optB88-vdW predicts that a Si-on-Ga substitution (site 2 of 3) in Sr2AgGa4Ge3 (No. 21) (1 out of 12) (remark: doubtful: it includes the strain energy of another functional's geometry) has a substitution energy of 0.73 eV.

r²SCAN predicts that Mg2Cd2ZnTe5 (Cm) has a lattice constant a of 7.877 Å, a lattice constant b of 4.547 Å and a lattice constant c of 18.78 Å.

PBEsol+D3 predicts that an Ag2ZnIn2S5(010) slab (No. 8) (6.0 Å thick layer) has an ionization potential of 4.92 eV.

r2SCAN+D3(BJ) gives the (10-10) surface of Zr6AlAs2 (P-62m) (19.0 Å film) a work function of 3.50 eV.

r²SCAN predicts that K2PtSe2 (No. 12) has a volume of 27.1 Å³/atom.

r²SCAN gives a P-on-Se substitution in CuTeSe (No. 198) (dopant: P, 12.5%) a lattice constant a of 6.367 Å, a mean distance from the doped site to its 4 nearest neighbours of 2.436 Å and a change in volume per atom of -1.393 %.

HSE12 predicts that the (010) surface of MnFe2Co8Ni (Cmm2) (5.2 Å film) has a magnetic moment of 2.25 μB/atom.

r²SCAN gives Ti4Co4Cu4Ga2AlIn (No. 121) a formation energy of -0.28 eV/atom.

PBEsol gives a Pb8Te(001) slab (No. 139) (10.0 Å thick layer) a work function of 3.86 eV.

r²SCAN predicts that MgYCu (Pbcm) has a lattice constant a of 5.437 Å, a lattice constant b of 8.248 Å and a lattice constant c of 5.682 Å.

HSE06 gives HfZr3Sb2As2 (P3m1) a density of states within about 0.4 eV of the Fermi level of 0.241 states/eV per atom.

r²SCAN predicts that Ta2W (No. 12) has a density of states within about 0.4 eV of the Fermi level of 0.923 states/eV per atom.

r²SCAN predicts that Cu4Rh2TiAl5 (No. 139) has a density of states within about 0.4 eV of the Fermi level of 0.363 states/eV per atom.

LDA gives a Sn-on-Zn substitution in Mg4Au2Zn (No. 166) (1 out of 7) (remark: doubtful: it includes the strain energy of another functional's geometry) a substitution energy of 0.37 eV.

PBEsol gives a (010)-oriented film of Co2Pt2NiAl (around 7 Å in thickness, indices relative to the ordered structure's axes, outermost Al exchanged for Fe) a calculated band gap of 0.00 eV.

sX-LDA predicts that chalcopyrite magnesium silicon arsenide (No. 122) has a calculated widest gap near the Fermi level of 1.538 eV and a calculated gap between filled and empty levels of 1.538 eV. Experiment gives it an optical gap of 1.83 eV (at an unstated temperature).